Simulation summary

* orthorhombic SrYCuTeS2 in Cmcm: r2SCAN+rVV10 formation energy -1.74 eV per atom
* orthorhombic LiYAc2S5 in Cmc21: r2SCAN formation energy -2.34 eV per atom
* monoclinic BaCo2Cl6 in C2/c: r2SCAN+U+rVV10 formation energy -1.60 eV per atom
* orthorhombic La3PtAg2 in Cmmm: r2SCAN formation energy -0.57 eV per atom
* monoclinic Y5NbN6 in C2/m: r2SCAN formation energy -1.81 eV per atom
* tetragonal Mo10Si5P in I422: r2SCAN formation energy -0.39 eV per atom
* orthorhombic Mg2Cu in Fddd: r2SCAN formation energy -0.10 eV per atom; vs lab value: formation enthalpy = -29 kJ/mol (by calorimetry)
* orthorhombic FrBi2Cl7 in Cmmm: r2SCAN+rVV10 formation energy -1.45 eV per atom
* Sc3CoGa2 in Pnma: r2SCAN formation energy -0.51 eV per atom
* monoclinic BaCuIrO6 in C2: r2SCAN formation energy -1.21 eV per atom
* CuMnWO6 in P42nm: r2SCAN+U formation energy -1.72 eV per atom
* rhombohedral Ca3MgRh8 in R3m: r2SCAN formation energy -0.39 eV per atom